- O3-NaScO2 (R-3m), +3% biaxial strain in the (0001) plane: GGA-PBE calculated electronic band gap 4.01 eV
- CdHgI4 (P-4m2), (001) plane strained biaxially by -2.25%, remaining dimensions unchanged: r²SCAN+rVV10 calculated direct band gap 1.817 eV
- rutile tungsten dioxide (P42/mnm), (001) plane strained biaxially by +2.4%, remaining dimensions unchanged: GGA-PBE calculated electronic band gap 0.00 eV
- magnesium hafnate (R3m): MACE-MPA-0 (machine-learned potential) (remark: without LO-TO splitting) highest-frequency Γ mode without LO–TO splitting 651 cm⁻¹
- Rb2Fe2Ta4O13 (C2/m): PBE+U largest on-site spin moment 3.740 μ_B
- Ga4AlSbAs4 (R3m): GGA-PBEsol calculated electronic band gap 0.00 eV
- silicon carbide (P-6m2), WC-type before relaxation: PET-OMat-S (machine-learned potential) (remark: doubtful: it includes the strain energy of another functional's geometry) E_form 1.05 eV per atom; vs experiment: SiC (phase not stated): formation enthalpy = -65.3 kJ/mol (298 K, marked uncertain)
- CuPt-ordered In2PAs: GFN1-xTB (tight binding) single-crystal elastic constant C44 16.86 GPa, Poisson's ratio from the Hill-averaged bulk and shear moduli 0.354, Vickers hardness (empirical model) 2.934 GPa, longitudinal sound velocity vl (polycrystalline) 4.102 km/s, aggregate shear-wave velocity VS 1.949 km/s, Debye temperature ΘD from the average sound velocity 217.0 K
- ZrMoC2 (R-3m), under uniaxial strain of -2.4% in the [0001] direction: GGA-PBE density of states within about 0.2 eV of the Fermi energy 0.349 states/eV per atom, average Fermi velocity 4.760 10⁵ m/s, ΔE vs. the undeformed cell 9.221 meV/atom, stress along the uniaxial loading direction (positive for tension) -10.57 GPa
- SnGe (I-4m2), +1% uniaxial strain along [110]: GGA-PBEsol V/N 22.7 Å^3/atom
- As2Sb2SeTe5 (Pm), (001) plane strained biaxially by -1%: SevenNet-0+D3(BJ) (machine-learned potential) ΔE vs. the undeformed cell 0.802 meV/atom, half-trace of the in-plane stress tensor (compression negative) -0.439 GPa
- Cd3SiO (Pm-3m): GGA-PBE lowest zone-center optical phonon frequency (negative if imaginary) -86.98 cm⁻¹
- Ru2IrNi (Pmm2): AM05 density of states within about 0.2 eV of the Fermi energy 1.201 states/eV per atom, average Fermi velocity 3.080 10⁵ m/s
- HfTi3O8 (Cmmm), -0.75% uniaxial strain along [010]: GGA-PBEsol distance from Ti to its farthest first-shell neighbor 1.996 Å
- In2NAs (P3m1), (0001) plane strained biaxially by -0.5%: PBE+D3 density of states within about 0.2 eV of the Fermi energy 0.207 states/eV per atom, ΔE vs. the undeformed cell 0.484 meV/atom, half-trace of the in-plane stress tensor (compression negative) -0.631 GPa
- copper(II) oxide (P42/mmc), external pressure of 2 GPa: PET-MAD-S 1.6 (machine-learned potential) V/N 10.5 Å^3/atom; vs experiment: CuO (C2/c) at ambient pressure: volume = 10.13 Å³/atom (diffraction)